Computed values

When the W (110) surface (6.8-Å-thick slab) is calculated with PBE, the work function φ is 4.83 eV. Measurements on it find a work function of 5.27 eV ((110) face).
We ran PBEsol on the (010) surface of ScInN2 (C2/m) (8.1 Å film) and found that its work function φ is 4.26 eV.
We ran r2SCAN+D3(BJ) on Sb at the S position (SbS) (site 4 of 5) in trigonal W2Mo2S5Se3 (P3m1) (on 1 of 15 sublattice sites) and found that its a is 3.231 Å, its cell parameter along the c axis is 25.41 Å, its avg. dopant–NN distance (3 neighbors) is 2.741 Å and its volume change per atom is 1.575 %.
When Zr at the Nb position (ZrNb) in tetragonal MgTaNbO6 (P-421m) (on 1 of 4 sublattice sites) is calculated with PBEsol, the substitutional energy is 0.31 eV.
When a neutral O interstitial (O_i) in monoclinic HfTa4C5 (C2/m) (30-atom cell, chemical potentials of the pure elements) is calculated with r2SCAN+rVV10 (remark: doubtful: it includes the strain energy of another functional's geometry), the defect formation energy is 1.97 eV.
We ran PBE+D3(BJ) on a freestanding sheet of gamma-InSe (R3m) (thickness 1 layer) and found that its electron affinity is 4.36 eV. Experimentally, InSe (layered, R3m) has an electron affinity of 4.45 eV (few layers).
When the rhombohedral BaMgC2O6 (11-20) surface (R-3m) (10.2-Å-thick slab) is calculated with PBE+D3(BJ), the electron affinity is 2.58 eV.
When monoclinic Pb2Bi2Fe2ZrTiO12 (C2) is calculated with r2SCAN (remark: not the ground state), the mass density is 7.683 g cm⁻³, the mean nearest-neighbour (NN) spacing is 1.996 Å, the a is 7.744 Å, the b-axis lattice constant is 9.218 Å, the cell parameter along the c axis is 7.721 Å and the lattice parameter β (conventional cell) is 90.37 degrees.
When a neutral N vacancy (site 2 of 4) in Ge3N4 (P31c) (28-atom cell) is calculated with PBE (remark: doubtful: the moment doesn't fit the electron count, so bands are partly filled on this k-mesh), the M_tot per cell is 0.551 μ_B and the maximum local spin moment is 0.069 μ_B.
When I at the Se position (ISe) in trigonal Ta3NbS7Se (P3m1) (on 1 of 4 sublattice sites) is calculated with PBE+D3(BJ) (remark: doubtful), the mean density of states in a window of roughly ±0.4 eV centred on EF is 0.603 states/eV per atom.
We ran PBEsol on the tetragonal AgCuIn4 (100) surface (I422) (13.5-Å-thick slab) and found that its E_surf is 0.69 J/m².
When the orthorhombic MgZnO2 (100) surface (Ama2) (14.8-Å-thick slab) is calculated with PBE, the electron affinity is 3.80 eV.
We ran PBEsol on the trigonal AuFeTe2 (10-10) surface (P-3m1) (10.7-Å-thick slab) (remark: doubtful) and found that its mean nearest-neighbour (NN) spacing is 2.607 Å, its film thickness (nucleus to nucleus) is 9.376 Å and its closest atom–atom distance is 2.523 Å.
When a sheet of delta-GaSe (P63mc) (2 layers) is calculated with PBE+D3(BJ), the cleavage energy Ecl is 0.30 J/m².
When a sheet of r-BN (R3m) (2 layers) is calculated with vdW-DF-C09, the calculated band-gap energy is 4.28 eV. Measurements on BN (R3m) find an optical gap of 6.15 eV (film, 1 layer, 4 K, deep-UV reflectance contrast).
We ran PBEsol on the (100) surface of Li2Mg (Cmcm) (9.8 Å film) and found that its mean density of states in a window of roughly ±0.2 eV centred on EF is 0.546 states/eV per atom.
When As at the Si position (AsSi) in rhombohedral Ba3Al3SiGe2 (R32) (on 1 of 4 sublattice sites) is calculated with r2SCAN (remark: doubtful: it includes the strain energy of another functional's geometry), the substitutional energy is -0.75 eV.
We ran PET-MAD-S 1.6 (machine-learned potential) on theta-Al2Cu (I4/mcm) and found that its atomic volume is 14.5 Å³/atom. Experimentally, it has a volume of 14.96 Å³/atom (diffraction).
When neutral Zn on the Ga site (ZnGa) in rhombohedral InGaZnO4 (R3m) (28 atoms/cell) is calculated with PBE (remark: doubtful: the moment doesn't fit the electron count, so bands are partly filled on this k-mesh), the M_tot per cell is 0.865 μ_B and the maximum local spin moment is 0.201 μ_B.
When hexagonal TaNbN2 (P-6m2) is calculated with PET-OMat-S (machine-learned potential), the atomic volume is 11.0 Å³/atom.
We ran PBE on the L12 PdCu3 (111) surface (Pm-3m) (4.3-Å-thick slab) and found that its E_surf is 1.37 J/m².
When C substituting for N in wurtzite AlN (P63mc) (5.56% C) is calculated with r2SCAN, the M_tot per cell is 0.998 μ_B and the maximum local spin moment is 0.315 μ_B.
We ran PBEsol on the orthorhombic TiTaSi4 (010) surface (Amm2) (3.5-Å-thick slab) and found that its E_surf is 2.25 J/m².
When the alpha-quartz GeO2 (0001) surface (7.7-Å-thick slab) is calculated with HSE06@PBE, the ionization potential (IP) is 9.63 eV.
When a thin (110)-oriented layer of TaNi2 (~11 Å thick, outermost Ni replaced by Al) is calculated with PBE, the work function φ is 4.15 eV.
We ran PET-OMAD-S+D3(BJ) (machine-learned potential) on the tetragonal Ga2AlSb3 (100) surface (I-4m2) (6.6-Å-thick slab) and found that its E_surf is 0.81 J/m².
We ran PET-MAD-S 1.6 (machine-learned potential) on the cubic Li2AuGa (110) surface (F-43m) (6.5-Å-thick slab) and found that its E_surf is 0.86 J/m².
We ran r2SCAN on CsCl-type KI (remark: doubtful: it includes the strain energy of another functional's geometry) and found that its enthalpy of formation is -1.76 eV per atom. As measured, KI (NaCl type, Fm-3m) has a formation enthalpy of -78.3 kcal/mol (298 K).
We ran rigid-ion Morse (force field) on the ilmenite-type MgSnO3 (11-20) surface (10.5-Å-thick slab) and found that its E_surf is 1.93 J/m².
We ran LDA on a neutral O interstitial in ZrSi5N8 (I-4) (28-atom cell) and found that its calculated largest spacing between adjacent energy levels near the Fermi level is 3.050 eV and its calculated energy of the lowest unoccupied state relative to the highest occupied state is 3.050 eV.
We ran PBEsol on the rhombohedral SnGe4STe4 (11-20) surface (R3m) (8.4-Å-thick slab) and found that its E_surf is 0.32 J/m².
When the cubic C (110) surface (Fd-3m) (12.6 Å film with H-terminated surfaces) is calculated with PBE, the ionization potential (IP) is 3.03 eV.